AlB₁₂Co₂V₄ (Immm) was studied in r²SCAN, where its bulk modulus equals 286 GPa.

Within r²SCAN, AlCu₂NiSe₄ (I-4) is found to have a bulk modulus of 73 GPa.

GeP2 (Pnma) was studied in r²SCAN, where its bulk modulus equals 23 GPa.

Fe₂Mg₆Ni₃O₁₂ (C2/m) was studied in r2SCAN+U, where its bulk modulus equals 182 GPa.

La₄N₇NiTi₂ (P4₂/mmc) was studied in r²SCAN, where its bulk modulus equals 138 GPa.

Within r2SCAN+U, FeO₄Si (C2/c) is found to have a bulk modulus of 108 GPa.

Within r2SCAN+rVV10, Tl2Se3 (R-3m) is found to have a bulk modulus of 46 GPa.

Within r²SCAN, Y2CoNi (I41md) is found to have a bulk modulus of 68 GPa.

BiFe₂O₆Sb (Cmc2₁) was studied in r2SCAN+U, where its bulk modulus equals 56 GPa.

CdGeLi₂ (F-43m) was studied in r2SCAN+D4, where its bulk modulus equals 50 GPa.

Within r²SCAN, cadmium indium sulfide (CdIn₂S₄) (Fd-3m) is found to have a bulk modulus of 74 GPa. When CdIn2S4 (Fd-3m) is measured, the bulk modulus is 78 GPa (powder, high-pressure X-ray diffraction).

Within r²SCAN, Fe₃LuScV (P2₁3) is found to have a bulk modulus of 98 GPa.

GeMnMo (Pnma) was studied in r²SCAN, where its bulk modulus equals 162 GPa.

Cu₂NiTi₃ (P-3m1) was studied in PBEsol, where its bulk modulus equals 156 GPa.

Within r2SCAN+rVV10, γ-gallium(II) selenide (R3m) is found to have a bulk modulus of 32 GPa. Experimentally, GaSe (P-6m2) has a bulk modulus of 28.6 GPa (the Reuss average, which is a lower bound, from measured elastic constants).

Within r²SCAN, Al₈Fe₇ (C222₁) is found to have a bulk modulus of 129 GPa.

Within r2SCAN+rVV10, InSn2Te (P-3m1) is found to have a bulk modulus of 30 GPa.

CoGeMn₂ (Cm) was studied in r²SCAN, where its bulk modulus equals 89 GPa.

Within r2SCAN+rVV10, Ag₃AuK₂Te₃ (C2/m) is found to have a bulk modulus of 30 GPa.

MgZnAlNbO6 (R3) was studied in PBEsol, where its bulk modulus equals 201 GPa.

Within r2SCAN+rVV10, calcium acetylide-II (C2/c) is found to have a bulk modulus of 58 GPa. Measurements on CaC2 (CaC2-I, tetragonal, I4/mmm) find a bulk modulus of 62 GPa (powder, in situ high-pressure XRD).

Mn₄NbTi (P6₃mc) was studied in r²SCAN, where its bulk modulus equals 84 GPa.

NbWO4 (P21) was studied in r²SCAN, where its bulk modulus equals 273 GPa.

Within r²SCAN, INSi (Pca2₁) is found to have a bulk modulus of 40 GPa.